First-principles data

PBE0 predicts that Na₂CO₃ (sodium carbonate) (space group Cc) has a cell volume per atom of 11.6 Å3/atom. Measurements on Na2CO3 (C2/m) find a volume of 11.52 Å³/atom (diffraction).

r2SCAN+rVV10 gives Ba₂Ga₂Se (space group R-3m) a largest principal value of the plasma frequency tensor of 2.27 eV and an intermediate-to-minimum plasma frequency ratio of 1.9.